{"formula": "Ni4Sn", "sg": "R-3m", "case": "on the lattice of Cu4Sn", "xc": "TM", "density of states within about 0.2 eV of the Fermi level [states/eV per atom]": 1.341, "spin polarisation near the Fermi level [%]": -64.46, "largest spin moment on one atom [μB]": 0.780}
{"formula": "Ca2HfFeO6", "sg": "#225", "xc": "DFT (LDA)", "remark": "doubtful: it includes the strain energy of another functional's geometry", "formation energy [eV/atom]": -3.1}
{"formula": "Na2PtS2", "sg": "Immm", "case": "-1.6% uniaxial strain along [010]", "xc": "optPBE-vdW", "computed band gap [eV]": 0.7}
{"formula": "Ga5Al3Te3Se5", "sg": "#156", "case": "at 0.5 GPa", "xc": "r2SCAN+D3(BJ)", "electron effective mass [m_e]": 0.48}
{"formula": "La6FeCoSn2", "sg": "#107", "case": "-3% uniaxial strain along [100], other dimensions held", "xc": "optB88-vdW", "computed band gap [eV]": 0.0}
{"formula": "CoPt3", "sg": "#221", "case": "spins parallel", "xc": "DFT (LDA)", "density of states within about 0.4 eV of the Fermi level [states/eV per atom]": 1.363, "spin polarisation near the Fermi level [%]": -38.29, "largest spin moment on one atom [μB]": 1.759, "measured": "CoPt3 (Cu3Au type, Pm-3m): ordered moment = 1.64 μB (for Co, atomically ordered)"}
{"formula": "Fe3AlInSi3", "sg": "P-1", "case": "+2% biaxial strain in the (001) plane", "xc": "DFT-r2SCAN", "mean in-plane stress, positive in tension [GPa]": 6.325}
{"formula": "BI3", "sg": "P63/m", "case": "at 8 GPa", "xc": "B3LYP", "computed band gap [eV]": 3.1}
{"formula": "NbW2", "sg": "#227", "xc": "DFT-r2SCAN", "Poisson's ratio (Hill average)": 0.354, "longitudinal speed of sound in a polycrystal [km/s]": 5.033, "transverse speed of sound in a polycrystal [km/s]": 2.395, "elastic Debye temperature [K]": 309.1}
{"formula": "hexagonal MnNiSi", "case": "at 1.5 GPa", "xc": "DFT-HSE06", "remark": "doubtful", "volume [Å³/atom]": 12}
{"formula": "Ta7Ni", "sg": "#139", "xc": "PET-OMat-S (machine-learned potential)", "remark": "without LO-TO splitting", "highest zone-center phonon [cm-1]": 174}
{"formula": "Ga7P2AsSb4", "sg": "#160", "xc": "DFT-PBEsol", "formation energy [eV/atom]": -0.2}
{"formula": "CoZr4N5", "sg": "#87", "case": "spins alternating (110) planes", "xc": "r2SCAN+rVV10", "density of states within about 0.4 eV of the Fermi level [states/eV per atom]": 0.276, "largest spin moment on one atom [μB]": 2.083}
{"formula": "TiNi2Pt", "sg": "P4/mmm", "case": "-1.5% biaxial strain in the (001) plane", "xc": "DFT-r2SCAN", "lattice constant a [Å]": 3.655, "lattice constant c [Å]": 3.749, "density [g/cm³]": 11.95, "mean distance to the nearest neighbour [Å]": 2.584, "shortest distance from Ti to its first shell of neighbours [Å]": 2.584, "longest distance from Ti to its first shell of neighbours [Å]": 2.618}
{"formula": "Nb3B4", "sg": "#71", "xc": "SevenNet-0 (machine-learned potential)", "volume [Å³/atom]": 11, "measured": "volume = 10.97 Å³/atom (diffraction)"}
{"formula": "Sr3CaO12", "sg": "#5", "case": "+3.6% shear strain between [010] and [001]", "xc": "DFT-r2SCAN", "electron effective mass [m_e]": 1.39}
{"formula": "Ti8Fe6IrPt", "sg": "#139", "xc": "DFT (LDA)", "density of states within about 0.4 eV of the Fermi level [states/eV per atom]": 0.865}
{"formula": "K2Sb2SSe3", "sg": "#1", "xc": "DFT-PBEsol", "computed smallest direct gap [eV]": 1.173}
{"formula": "Cu2HgSnS3Te", "sg": "Cm", "case": "+5.4% shear strain between [001] and [010]", "xc": "PET-OMat-S (machine-learned potential)", "energy relative to the unstrained cell [meV/atom]": 5.195, "shear stress [GPa]": 1.281}
{"formula": "InAlPAs", "sg": "#156", "xc": "AM05", "hole mass (harmonic mean over directions) [m_e]": 0.183}
{"formula": "C4H9PO4S", "sg": "#7", "xc": "r2SCAN0", "computed smallest direct gap [eV]": 6.421}
{"formula": "Lu4Sc2CoO12", "sg": "#1", "xc": "DFT-PBEsol", "density of states within about 0.4 eV of the Fermi level [states/eV per atom]": 0.550, "spin polarisation near the Fermi level [%]": -45.38, "largest spin moment on one atom [μB]": 1.450}
{"formula": "SrW2S6", "sg": "#12", "xc": "r2SCAN-L", "volume [Å³/atom]": 24}
{"formula": "carbon ditelluride (CTe2)", "sg": "#60", "case": "at 1.5 GPa", "xc": "DFT (LDA)", "lowest optical phonon at the zone centre (negative if imaginary) [cm⁻¹]": 18.54}
{"formula": "NbMnFe", "sg": "Imma", "case": "+2% uniaxial strain along [100]", "xc": "PET-OMat-S (machine-learned potential)", "energy relative to the unstrained cell [meV/atom]": 1.973, "uniaxial stress, positive in tension [GPa]": 2.306}
{"formula": "thiophosphoryl fluoride (PSF3)", "sg": "#31", "case": "at 2 GPa", "xc": "rev-vdW-DF2", "volume [Å³/atom]": 16}
{"formula": "AgCd2AlTe4", "sg": "I-42m", "xc": "DFT (LDA)", "elastic constant C33 [GPa]": 62.19, "elastic constant C44 [GPa]": 21.79, "Poisson's ratio (Hill average)": 0.361, "longitudinal speed of sound in a polycrystal [km/s]": 3.529, "transverse speed of sound in a polycrystal [km/s]": 1.646, "elastic Debye temperature [K]": 175.1}
{"formula": "Pt5PdZn4", "sg": "#123", "xc": "revTPSS", "density of states within about 0.2 eV of the Fermi level [states/eV per atom]": 0.431}
{"formula": "CsFeF6", "sg": "R-3m", "xc": "rSCAN", "electron effective mass [m_e]": 2.91}
{"formula": "NaBrF2", "sg": "#166", "case": "at 5 GPa", "xc": "DFT (LDA)", "computed smallest direct gap [eV]": 0.810}
{"formula": "In7P4As3", "sg": "#160", "case": "R3m order with 43% unlike pairs", "xc": "DFT-HSE06", "formation energy [eV/atom]": -0.3}
{"formula": "LaPdSi2", "sg": "#63", "xc": "PET-OMAD-S (machine-learned potential)", "lowest optical phonon at the zone centre (negative if imaginary) [cm⁻¹]": 65.45}